Simulation summary

With HSE06 hybrid DFT, we obtain for Co₂AgGa₂ (space group P-3m1) a calculated band gap of 0.00 eV.

Calculations on Nb₂VMo (space group Fm-3m) with TPSS yield a calculated band gap of 0.00 eV.

Calculations on BeS (space group P4₂/mnm) with B1WC yield a calculated band gap of 4.21 eV. In the lab, BeS (F-43m) shows a band gap of 5.5 eV.

Calculations on Cd₄Hg₂Se₂TeS₃ (space group C2) (at 4 GPa) with HSE06 hybrid DFT yield a calculated band gap of 1.22 eV.

With HISS+SOC, we obtain for SrMgAgSi₂ (space group I-4m2) a calculated band gap of 0.00 eV.

Calculations on HgF₂ (space group Pnma) with HSE06 hybrid DFT yield a calculated band gap of 2.75 eV.

With r2SCAN meta-GGA, we obtain for Sn2STe (space group Cm) a calculated band gap of 0.31 eV.

With HSE06 hybrid DFT, we obtain for PbFBr (space group P2₁/m) a calculated band gap of 3.82 eV.

Calculations on Au3AlGa2Se6 (space group C2/m) with HSE06 hybrid DFT yield a calculated band gap of 1.13 eV.

Calculations on alpha-Si₃N₄ (space group P31c) ((11-20) biaxial strain, ε_∥ = +4.5%, ε_⊥ = 0) with HSEsol yield a calculated band gap of 5.60 eV. In experiments on unstrained Si3N4 (P31c), the optical gap is 5.6 eV (powder, diffuse reflectance edge).

With HSE06 hybrid DFT, we obtain for ordered ZnS₀.₂₅Se₀.₅Te₀.₂₅ (space group R3m) a calculated band gap of 1.31 eV.

Calculations on ordered Sn₀.₂₅Ge₁.₇₅C (space group P3m1) (+0.5% uniaxial strain parallel to [11-20]) with HSE06 hybrid DFT yield a calculated band gap of 0.00 eV.